DFT results

r²SCAN gives RuSc23Y8O48 [P2, No. 3] a V/N of 13 Å³ per atom. r²SCAN gives InCuO3 [R3m, No. 160] a V/N of 11 Å³ per atom. r²SCAN gives stannite GaZn2CuSe4 a V/N of 22 Å³ per atom. r²SCAN predicts that Tm2BaO4 [Pnma, No. 62] has a V/N of 15 Å³ per atom. r²SCAN gives VAlGa14O24 [P1, No. 1] a V/N of 10 Å³ per atom. HSE06 predicts that RbTmW2O8 [P-1] has a V/N of 13 Å³ per atom. r²SCAN predicts that Hf6CO [P-31c, No. 163] has a V/N of 18 Å³ per atom. r²SCANh predicts that RuYO3 [Pnma, No. 62] has a V/N of 11 Å³ per atom. r²SCAN gives Sc2SiS [R-3m] a V/N of 19 Å³ per atom. LDA gives Hf2S3 [C2/m, No. 12] a V/N of 19 Å³ per atom. r²SCAN+rVV10 predicts that OsBa3N3 [P63/m, No. 176] has a V/N of 23 Å³ per atom. Measurements on PtCs2C2 (P-3m1) find a volume of 28.71 Å³/atom (diffraction). r²SCAN gives PtCs2C2 [P-3m1, No. 164] a V/N of 29 Å³ per atom. r²SCAN+D4 gives GaB15Se16 [Cm, No. 8] a V/N of 17 Å³ per atom. PBEsol gives AlB2-type niobium diboride a V/N of 9 Å³ per atom. r²SCAN gives Sn4FeLa2 [Amm2, No. 38] a V/N of 27 Å³ per atom. r²SCAN+rVV10 gives CuHg2BSe4 [I-42m] a V/N of 22 Å³ per atom. r²SCAN gives Ti7Zn8YF48 [R-3, No. 148] a V/N of 13 Å³ per atom. r²SCAN gives ZnNi4Ti3 [R-3m, No. 166] a V/N of 13 Å³ per atom. r²SCAN predicts that SrLaMnTaO6 [Pc] has a V/N of 13 Å³ per atom. r²SCAN predicts that Ir2ZnSi [P4/mmm] has a V/N of 13 Å³ per atom. r²SCAN+U gives Ti16Fe12PbCa3O48 [R3, No. 146] a V/N of 11 Å³ per atom. Experimentally, HgO (Pnma) has a volume of 16.07 Å³/atom (diffraction). rev-vdW-DF2 gives montroydite (mercuric oxide) [Pnma, No. 62] a V/N of 17 Å³ per atom. r²SCAN+rVV10 gives HfBa4O6 [R-3c, No. 167] a V/N of 18 Å³ per atom. r²SCAN gives Cu2Pt3Pr [P6/mmm, No. 191] a V/N of 17 Å³ per atom.